When Mo1 Si6 W2 in C222 (+1.6% biaxial strain parallel to (100), zero out-of-plane strain) is calculated with r2SCAN (remark: doubtful: the gap is so narrow that the bands may be crossed or inverted), the computed direct band gap is 0.651 eV. When Cd1 O1 in F-43m ((110) plane strained biaxially by -2%) is calculated with MACE-MPA-0 (machine-learned potential) (remark: without LO-TO splitting), the maximum zone-center phonon frequency (no LO-TO splitting) is 330 cm-1. Experiment gives unstrained Cd1 O1 (rocksalt, Fm-3m) a highest zone-centre phonon of 262 cm⁻¹ (infrared measurements). When TiSi in Cmmm (at 7.5 GPa) is calculated with PBEsol, the length of lattice vector a is 3.584 angstrom, the lattice constant b is 3.999 angstrom, the cell length c is 3.750 angstrom, the density is 4.692 g cm⁻³, the ⟨dNN⟩ is 2.594 angstrom and the minimum distance from Si to its nearest neighbors is 2.594 angstrom. Measurements on TiSi (FeB type, Pnma) at ambient pressure find a density of 4.34 g/cm³. We ran PET-OMat-S (machine-learned potential) on C1 N2 Nb1 Zr2 in P-3m1 and found that its bulk modulus K is 247 GPa.